{"formula": "CoLaN₃", "sg": "P-1", "xc": "DFT (r2SCAN)", "average Bader charge of La [e]": 1.92, "average Bader charge of Co [e]": 0.57, "average Bader charge of N [e]": -0.83}
{"formula": "Co₁₃La₆Sb", "sg": "I4/mcm", "xc": "DFT (r2SCAN)", "relative change in magnetic moment per unit volumetric strain, (dM/M)/(dV/V)": 0.57, "bulk modulus of elasticity [GPa]": 78.9}
{"formula": "Sb₇O₅F₁₁", "sg": "C2", "xc": "DFT (r2SCAN)", "density of states effective mass for electrons [m_0]": 3.6, "conduction-band effective DOS at room temperature [cm^-3]": 1.7e+20, "energy offset of the second conduction band from the first [eV]": 0.34, "hole effective mass [m_0]": 11, "hole density-of-states effective mass [m_0]": 12, "hole effective density of states (Nv) at room temperature [cm^-3]": 1e+21}
{"formula": "AgCsH₂I₄", "sg": "I222", "xc": "hybrid DFT (HSE06)", "theoretical minimum direct band gap [eV]": 4.10, "theoretical band gap with SOC [eV]": 3.76, "theoretical smallest direct gap including spin–orbit coupling (SOC) [eV]": 3.76}
{"formula": "In₂Au₃Sb₂", "sg": "C2/m", "xc": "DFT (r2SCAN)", "PDOS(E_F) of gold 5d orbitals per eV per atom of Au": 0.091, "PDOS(E_F) of indium 5s orbitals per eV per atom of In": 0.13, "PDOS(E_F) of indium 5p orbitals per eV per atom of In": 0.36, "PDOS(E_F) of antimony 5s orbitals per eV per atom of Sb": 0.059, "PDOS(E_F) of antimony 5p orbitals per eV per atom of Sb": 0.48}
{"formula": "Mg5Ag4Ga4", "sg": "I4/m", "xc": "DFT (r2SCAN)", "ε_2^inter(3 eV)": 6.9, "ε_2^inter(5 eV)": 1.4}
{"formula": "GeNb₃S₆", "sg": "P6₃/mcm", "xc": "DFT (r2SCAN)", "PDOS(E_F) of germanium 4s orbitals per eV per atom of Ge": 0.016, "PDOS(E_F) of germanium 4p orbitals per eV per atom of Ge": 0.075, "PDOS(E_F) of niobium 4d orbitals per eV per atom of Nb": 0.74, "PDOS(E_F) of sulfur 3p orbitals per eV per atom of S": 0.079}
{"formula": "Cu₂GdLaO₂Se₂", "sg": "P4mm", "xc": "DFT (r2SCAN)", "formation enthalpy [eV/atom]": -2.18}
{"formula": "HfAg₂F₆", "sg": "C2/c", "xc": "DFT (r2SCAN)", "density of states effective mass for electrons [m_0]": 0.56, "conduction-band effective DOS at room temperature [cm^-3]": 1e+19, "energy offset of the second conduction band from the first [eV]": 2.36, "hole effective mass [m_0]": 8.3, "hole density-of-states effective mass [m_0]": 12, "hole effective density of states (Nv) at room temperature [cm^-3]": 1e+21}
{"formula": "beta-LiUO2(AsO4)", "sg": "P-1", "xc": "DFT (r2SCAN)", "average QTAIM atomic volume of Li [Å3]": 3.4, "average QTAIM atomic volume of U [Å3]": 15.2, "average QTAIM atomic volume of As [Å3]": 7.7, "average QTAIM atomic volume of O [Å3]": 17.0}
{"formula": "Zn₃Cu₂Ba₂", "sg": "C2/m", "xc": "DFT (r2SCAN)", "unscreened Drude plasma frequency ħω_p [eV]": 3.86, "smallest principal Drude plasma energy ħω_p [eV]": 3.20, "lowest bulk plasmon energy [eV]": 9.42, "LSPR quality factor −ε′/ε″ (λ = 633 nm)": 0.54, "solar absorptance α_s (opaque) [%]": 36, "visible light transmission (VLT) through a 10 nm film [%]": 32}
{"formula": "C3H7N11O2", "sg": "Cc", "xc": "r2SCAN+rVV10", "volume [Å³/atom]": 9.1, "measured": "volume = 9.58 Å³/atom (296 K, diffraction)"}
{"formula": "SrAgGa4", "sg": "Cmcm", "xc": "DFT (r2SCAN)", "average QTAIM atomic volume of Sr [Å3]": 18.4, "average QTAIM atomic volume of Ag [Å3]": 21.5, "average QTAIM atomic volume of Ga [Å3]": 20.9}
{"formula": "Ba2Zn4AlGe3", "sg": "P-4m2", "xc": "DFT (r2SCAN)", "average interband ε₂ between 800 and 2500 nm": 19}
{"formula": "HgCaK₂F₆", "sg": "P2₁/c", "xc": "r2SCAN shifted to the HSE06 gap", "refractive index in the long-wavelength limit": 1.49, "electronic part of the relative permittivity (ε_el)": 2.21, "real refractive index (589 nm)": 1.50, "birefringence in the long-wavelength limit": 0.001, "Δn(589 nm)": 0.001, "Abbe number V_d": 64}
{"formula": "Cu₂Pd₅La₅", "sg": "C2/m", "xc": "DFT (r2SCAN)", "plasma frequency [eV]": 2.79, "root-mean-square Fermi velocity [×10⁵ m/s]": 3.36, "product of resistivity and mean free path [×10⁻¹⁶ Ω m²]": 23.0, "lowest Drude plasma frequency [eV]": 2.21, "ω_p,max [eV]": 3.13, "ρ × λ (best axis) [×10⁻¹⁶ Ω m²]": 19.2}
{"formula": "Ru₂Ho₃Ge₃", "sg": "Cmcm", "xc": "DFT (r2SCAN)", "PDOS(E_F) of holmium 5d orbitals per eV per atom of Ho": 0.39, "PDOS(E_F) of ruthenium 4d orbitals per eV per atom of Ru": 0.50, "PDOS(E_F) of germanium 4s orbitals per eV per atom of Ge": 0.019, "PDOS(E_F) of germanium 4p orbitals per eV per atom of Ge": 0.18}
{"formula": "RuCrO₄", "sg": "Cmmm", "xc": "r2SCAN+U", "ε_2^inter(0.5 eV)": 6.8, "ε_2^inter(0.75 eV)": 6.1, "ε_2^inter(1 eV)": 7.7, "ε_2^inter(1.25 eV)": 6.2, "ε_2^inter(1.5 eV)": 9.8, "ε_2^inter(2 eV)": 4.7}
{"formula": "SnGa₄Sb₂Se", "sg": "I-42m", "xc": "r2SCAN+rVV10", "ab-plane hole mass [m_0]": 0.40, "hole effective mass along the c axis [m_0]": 0.24}
{"formula": "GaSeF", "sg": "Pnnm", "xc": "r2SCAN+rVV10", "effective mass of electrons [m_0]": 0.29}
{"formula": "FeMg₂Na₂H₈", "sg": "Pbam", "xc": "DFT (r2SCAN)", "EFG V_zz (Na) [×10²¹ V/m²]": -0.87, "Na quadrupolar asymmetry parameter η_Q": 0.32, "magnitude of the Na quadrupole coupling constant [MHz]": 2.20, "highest Na NQR frequency [MHz]": 1.12, "EFG V_zz (Mg) [×10²¹ V/m²]": 1.00, "Mg quadrupolar asymmetry parameter η_Q": 0.05}
{"formula": "MgSO4·4H2O", "sg": "P21/c", "xc": "hybrid DFT (HSE06)", "theoretical minimum direct band gap [eV]": 7.46, "theoretical band gap with SOC [eV]": 7.42}
{"formula": "Zn₅Cu₂Ni", "sg": "I4/mmm", "xc": "DFT (r2SCAN)", "ρλ figure of merit along the worst transport axis [×10⁻¹⁶ Ω m²]": 8.53}
{"formula": "AlZnMgSc", "sg": "Pmmm", "xc": "DFT (r2SCAN)", "average Bader charge of Sc [e]": 1.34, "average Bader charge of Mg [e]": 1.48, "average Bader charge of Zn [e]": -1.38, "average Bader charge of Al [e]": -1.44}